1. hexagonal ThNi$_2$ (space group P6/mmm), spin polarization neglected: r²SCAN calculated energy gap 0.00 eV
2. cubic CsRbPtCd (space group F-43m): r²SCAN calculated energy gap 0.12 eV
3. rhombohedral Lu$_3$ScO$_6$ (space group R-3): HSE calculated energy gap 5.92 eV
4. tetragonal CaTeO$_3$ (space group P4$_1$): HSE calculated energy gap 4.59 eV
5. CaBe2Al2P4 (space group P-3m1): HSE calculated energy gap 0.65 eV
6. orthorhombic P$_2$S$_6$Br$_2$ (space group Aea2): r²SCAN+D4 calculated energy gap 2.94 eV
7. Li2CaMgF6 (space group R3): r²SCAN0 calculated energy gap 11.19 eV
8. matlockite (PbClF): PBE0 calculated energy gap 5.23 eV; vs observed: optical gap 4.59 eV (single crystal, transmission edge)
9. NaCu3S2 (space group P21/m): r²SCAN calculated energy gap 1.04 eV
10. hexagonal NaPo (space group P6$_3$/mmc): HSE calculated energy gap 0.09 eV
11. tetragonal BaNiS$_2$ (space group P4/nmm): GGA-PBE calculated energy gap 0.00 eV
12. tetragonal Hg$_4$MnTe$_5$ (space group I-4): HSE calculated energy gap 0.70 eV
13. cubic AgSbS$_2$ (space group Fd-3m): HSE calculated energy gap 0.89 eV; vs observed: AgSbS2 (phase not stated): band gap 1.73 eV
14. orthorhombic NbCoB (space group Pnma): r²SCAN calculated energy gap 0.00 eV
15. Zr2Ti3Si4 (space group P41212): r²SCAN calculated energy gap 0.00 eV
16. Cs4Cd2Br3Cl5 (space group Pm): an optimally tuned hybrid with spin-orbit coupling calculated energy gap 7.14 eV
17. orthorhombic BeB$_2$O$_4$ (space group Iba2): HSE calculated energy gap 8.68 eV
18. trigonal Hf(SeO$_3$)$_2$ (space group P-3): HSE calculated energy gap 5.20 eV
19. cubic Rh$_2$NbGa (space group Fm-3m): GGA-PBE calculated energy gap 0.00 eV
20. orthorhombic FeAuSeI (space group I2$_1$2$_1$2$_1$): GGA-PBE calculated energy gap 0.00 eV
21. rhombohedral LuOF (space group R-3m): HSE06+D3 calculated energy gap 6.41 eV
22. monoclinic Fe$_2$O(PO$_4$) (space group C2/c): HSE calculated energy gap 0.85 eV
23. monoclinic Ra$_2$CaBr$_6$ (space group P2$_1$/c): r²SCAN+rVV10 calculated energy gap 4.93 eV
24. monoclinic BaSeS (space group Cc): DD-r²SCANH with spin-orbit coupling calculated energy gap 2.65 eV